Calculations on VMoB₂ (Amm2, no. 38) (spin-orbit: if heavy) with linear response in r²SCAN yield an electron-phonon interaction constant λ of 0.435. With linear response in r²SCAN, we obtain for ScPt₂Si (Cmcm, no. 63) an electron-phonon interaction constant λ of 0.35. Calculations on Y3Pd2 (R-3) with linear response in PBEsol yield an electron-phonon interaction constant λ of 0.65. With linear response in r²SCAN, we obtain for LaZn₂ (Imma, no. 74) an electron-phonon interaction constant λ of 0.991. Experiment gives TaC (Fm-3m) an electron–phonon coupling constant of 0.62. With linear response in PBEsol, we obtain for rock-salt TaC an electron-phonon interaction constant λ of 0.75. Calculations on BaCa₆Mg₆ (R3m, no. 160) (spin-orbit: if heavy) with linear response in r²SCAN yield an electron-phonon interaction constant λ of 0.31. With linear response in r²SCAN, we obtain for Sr2Ag5Al5 (Pmmm) an electron-phonon interaction constant λ of 0.40. In experiments on CaGe3 (I4/mmm), the electron–phonon coupling constant is 0.72 (by McMillan's formula, McMillan formula). Calculations on CaGe₃ (I4/mmm, no. 139) with linear response in r²SCAN yield an electron-phonon interaction constant λ of 0.98. With linear response in r²SCAN, we obtain for Y₈C₃O (R3̄m, no. 166) an electron-phonon interaction constant λ of 0.28. Calculations on Sc₅Mo₂C₇ (Cmmm, no. 65) with linear response in r²SCAN yield an electron-phonon interaction constant λ of 0.21. With linear response in PBEsol, we obtain for CaYIn (P63/mmc) an electron-phonon interaction constant λ of 0.12. With linear response in r²SCAN, we obtain for ScTiN₂ (C2/m, no. 12) (spin-orbit: if heavy) an electron-phonon interaction constant λ of 0.44. With linear response in PBEsol, we obtain for YIn₇ (Fm3̄m, no. 225) an electron-phonon interaction constant λ of 0.65. With linear response in r²SCAN, we obtain for CrB-type YGe an electron-phonon interaction constant λ of 0.32. With linear response in r²SCAN, we obtain for Ag₃Hg (P6₃/mmc, no. 194) an electron-phonon interaction constant λ of 0.27. Calculations on Sc₆CN₂ (C2/m, no. 12) with linear response in r²SCAN yield an electron-phonon interaction constant λ of 0.24. Calculations on YCBr (C2/m, no. 12) with linear response in r²SCAN yield an electron-phonon interaction constant λ of 0.72. Calculations on Ti2ZnC (P63/mmc) with linear response in r²SCAN yield an electron-phonon interaction constant λ of 0.43. With linear response in r²SCAN, we obtain for Zr₄Cd₂O (C2/m, no. 12) an electron-phonon interaction constant λ of 0.62. Calculations on Hf₅Ga₂C₃ (R3̄m, no. 166) with linear response in r²SCAN yield an electron-phonon interaction constant λ of 0.30. With linear response in r²SCAN, we obtain for AgAu₇ (Fm3̄m, no. 225) an electron-phonon interaction constant λ of 0.21. Calculations on T2-phase Nb₅GeB₂ (spin-orbit: if heavy) with linear response in r²SCAN yield an electron-phonon interaction constant λ of 0.24. With linear response in r²SCAN, we obtain for Mg2ZrIn3 (Cmmm) an electron-phonon interaction constant λ of 0.238. Calculations on Zr₃ZnN (Cmcm, no. 63) with linear response in r²SCAN yield an electron-phonon interaction constant λ of 0.52.